We ran HSE on a neutral Al antisite on the Ti site (Al_Ti) (next to 8 Al, 1 Ta and 3 Ti) in Al6TaTi5 (Cmmm, #65) (36-atom cell, chemical potentials of the pure elements) (remark: doubtful: it includes the strain energy of another functional's geometry) and found that its energy of formation is 0.36 eV. When the (101) surface of La2Rh2Pd (P4/mbm) (3.4 Å film) is calculated with optB88-vdW, the work function φ is 2.88 eV. When a (001)-oriented film of Pt2Fe3 (slab thickness ca. 9 Å, Miller indices {100} in the underlying cubic lattice, Co substitution at the outermost Fe positions) is calculated with MVS, the density of states within about 0.2 eV of the Fermi energy is 1.091 states/eV per atom, the spin polarization near the Fermi level is -74.28 % and the largest on-site spin moment is 3.225 μB. We ran HSE12 on WNb3C4 (Fmm2, #42) and found that its density of states within about 0.4 eV of the Fermi energy is 0.373 states/eV per atom. When a (11-20)-oriented surface of SrGeF6 (R-3m, #166) (3.6 Å thick film) is calculated with BEEF-vdW, the IP is 9.38 eV. We ran HSE on V2Ta2PbO11 (R-3m, #166) and found that its computed energy gap is 4.14 eV. When V2Ta2PbO11 (Cm) is measured, the band gap is 2.24 eV (powder, UV-vis diffuse reflectance). We ran r²SCAN on CuAcTeO6 (P312, #149) (remark: doubtful) and found that its hole eff. mass (directional harmonic avg.) is 4.979 m_e. We ran MACE-MPA-0 (machine-learned potential) on a (1 0 0)-oriented surface of Hf3Ca2O8 (C2/m, #12) (5.2 Å thick film) and found that its surface formation energy is 0.78 J m⁻².